| crystal | space group | system | theory | calculated bandgap [eV] | experiment |
|---|---|---|---|---|---|
| BaSe | Fm-3m | on the lattice of BaS | PBEsol | 1.57 | unstrained BaSe (Fm-3m): band gap 3.6 eV |
| Ag3Au | Fm-3m | on the lattice of Li3Au | PBE | 0.00 | - |
| SnBa | Cmcm, orthorhombic | - | PBE+D3 | 0.00 | - |
| GaScYN₃ | P3m1, trigonal | - | GW (G₀W₀@PBE) | 1.53 | - |